We ran r2SCAN, at 300 K with vibrations on Ba2HfZrO6 in Fm-3m, cubic and found that its vibrationally corrected r²SCAN volume at 300 K is 14.84 Å3/atom.

When aluminum orthoarsenate in I-4, tetragonal is calculated with r²SCAN, the volume is 16.3 Å3/atom. In the lab, AlAsO4 (P3121) shows a volume of 13.63 Å³/atom (293 K, diffraction).

When a (011) slab of BaPbLa2Ga2O8 in P-1, triclinic is calculated with r²SCAN, the surface formation energy is 0.63 J m-2.

When LaPt4Cu in P-6m2, hexagonal is calculated with r²SCAN, the total magnetic moment per atom is 0.00 μB per atom.

We ran r²SCAN on a (001) slab of Hf3CoRh2Bi3 in I-4m2, tetragonal (no spin) (remark: may be polar) and found that its surface formation energy is 1.57 J m-2.

We ran r2SCAN+rVV10 on Ba3PdO4 in Pmmm, orthorhombic and found that its volume is 18.2 Å3/atom.

When MgSi4(CN2)3N4 in P2 is calculated with PBE0, the total magnetic moment per atom is 0.00 μB per atom.

We ran the Hubbard-I limit (on PBEsol, with multiplets scaled to measurement) on Tb3HfS6 in Pnnm, orthorhombic and found that its f-ion valence in the Hubbard-I approximation is 3 and its Hubbard-I charge-transfer energy Δ_CT (filled bands → f shell) is 4.3 eV.

When palladium diphosphide in Pa-3, cubic is calculated with r²SCAN, the ΔH_f is -0.44 eV per atom.

When the (001) surface of ReTc2Si in P4/mmm is calculated with r²SCAN, the surface formation energy is 2.50 J m-2.

When aluminum orthotantalate in Pbcn, orthorhombic is calculated with r²SCAN, the orientationally averaged coefficient of linear thermal expansion α_L at 300 K from fully quasiharmonic r²SCAN calculations is 4.4 ×10⁻⁶ K⁻¹, the r²SCAN fraction of the positive part of CTE(300 K) compensated by modes with γ_i < 0 is 3 % and the lattice heat conductivity over linear thermal expansivity (λ_lat/α) at 300 K with the r2SCAN functional is 2.57 MW/m.

We ran HSE on NaGa3(SeO4)2F6 in R-3m and found that its volume is 14.0 Å3/atom.

We ran r2SCAN+rVV10 on KTlTe in Pnma, orthorhombic and found that its shear elastic modulus is 5 GPa and its elastic modulus (E) is 13 GPa.

We ran r2SCAN+U on CrSnRuO6 in P42nm and found that its density ρ is 6.22 g/cm3 and its energy above the convex hull of competing phases is 39 meV atom⁻¹.

We ran r²SCAN on a (116) slab of LaCu2Ga8 in I4/mmm, tetragonal and found that its surface formation energy is 0.95 J m-2.

When HgZnS2 in I-42d is calculated with r²SCAN, the ΔH_f is -0.59 eV per atom.

We ran r²SCAN on silver metaantimonate in Fd-3m, cubic and found that its density ρ is 6.78 g/cm3, its energy above the convex hull of competing phases is -54 meV atom⁻¹ and its cohesive energy (E_coh) is 3.94 eV per atom.

When FeTi6SbO16 in P2, monoclinic is calculated with r2SCAN+U (remark: without LO-TO splitting), the ω_max(Γ) is 822 cm-1.

When CaSc2Se4 in P2/m is calculated with HSE, the calculated electronic band gap is 1.53 eV.

We ran DD-r2SCANH with spin-orbit coupling on layered antiperovskite Na4OI2 and found that its calculated electronic band gap is 5.23 eV.

When NaSrCaAu2 in P42/mnm, tetragonal is calculated with r²SCAN, the ΔH_f is -0.65 eV per atom.

When Li2PtC6 in R-3m is calculated with HSE, the volume is 15.7 Å3/atom.

When PdP in P63/mmc, hexagonal is calculated with r²SCAN, the density ρ is 7.28 g/cm3, the energy above the convex hull of competing phases is 236 meV atom⁻¹ and the N(E_F) is 0.42 per eV per atom.

We ran Boltzmann equation in r2SCAN+rVV10 on AlSi2P in R3m, rhombohedral (temperature: 300, grain: 20) and found that its average lattice thermal conductivity at 300 K from the Boltzmann transport equation with r2SCAN is 95.19 W m⁻¹ K⁻¹, its lowest directional κ_L at 300 K (r2SCAN, phonon BTE) is 88.66 W m⁻¹ K⁻¹, its max/min LTC anisotropy at 300 K (DFT-r2SCAN + BTE) is 1.11, its average phonon linewidth-to-frequency ratio at 300 K from the Boltzmann transport equation with r2SCAN is 0.32 %, its fraction of the phonon thermal conductivity carried by interband tunneling at 300 K (r2SCAN BTE) is 0.14 % and its average κ_lat (r2SCAN+vdW, 300 K, grain size 20 nm) is 13.41 W m⁻¹ K⁻¹.

We ran r²SCAN on LiCa2NiN2 in P42/mnm, tetragonal and found that its bulk elastic modulus is 83 GPa.

When Li2LaScCd2Sb4 in P-3m1, trigonal (temperature: 300, bands: hse06) is calculated with Boltzmann transport with scattering in proportion to the density of states (r2SCAN's bands fitted to HSE06's, with spin-orbit coupling), the undoped Seebeck coefficient at 300 K (scattering rate proportional to the DOS) is 148 μV K⁻¹.

We ran r2SCAN's bands fitted to HSE06's (with spin-orbit coupling) on Sr2HgAs2 in Cmc21 and found that its band-gap energy of the bands employed, from HSE06 with spin-orbit coupling (SOC) is 0.65 eV.

We ran r²SCAN on Li2Ca6Sc4O11 in R3m, rhombohedral and found that its density ρ is 3.38 g/cm3, its energy above the convex hull of competing phases is 106 meV atom⁻¹, its cohesive energy (E_coh) is 5.73 eV per atom and its N(E_F) is 0.25 per eV per atom.

We ran r2SCAN+rVV10 on HgIn2Te4 in P-42m and found that its shear elastic modulus is 15 GPa and its elastic modulus (E) is 39 GPa.

We ran G0W0 from r2SCAN, with spin-orbit coupling where it matters, averaged at 300 K, over all directions on ordered W0.5Mo0.5S4 in P1, triclinic (start: r²SCAN, carriers: holes) and found that its avg. m_h* at the G0W0 level is 0.54 m_0.

We ran strained cells' stresses (r2SCAN+U) on Pb2WO5 in C2/m (temperature: 900, bands: hse06, carriers: electrons, doping: 19) and found that its longitudinal (P-wave) modulus fed into AMSET is 56 GPa.

We ran r²SCAN on a (010) slab of PdSiSe in Pca21, orthorhombic and found that its IP is 5.69 eV.